First-principles data

| crystal | symmetry | case | method | result | lab value |
|---|---|---|---|---|---|
| NaScTe2 | P-3m1 | - | HSE06 | theoretical least direct gap 2.12 eV; theoretical band gap with spin-orbit coupling 1.14 eV | NaScTe2 (R-3m): band gap = 1.2 eV (powder, optical absorption) |
| monoclinic CsYMo$_2$O$_8$ (cesium yttrium molybdenum oxide) | P2/c | - | r2SCAN+rVV10 | volume 15.7 Å³/atom | - |
| monoclinic intermetallic Ca$_4$Y$_2$Mn$_3$Al$_9$ | C2/m | - | PBEsol+DMFT at 600 K with a fixed double counting | magnetic ions' share of the states at the poorer edge of the gap by DMFT, taken as 0 if there is no gap or a wide band sets it 0.00 %; mean lasting moment of the Mn atoms by DMFT 3.37 μB | - |
| monoclinic Nb$_2$V$_4$O$_9$ (niobium vanadium oxide) | Cc | (112) facet | r2SCAN | surface energy 1.44 J/m2 | - |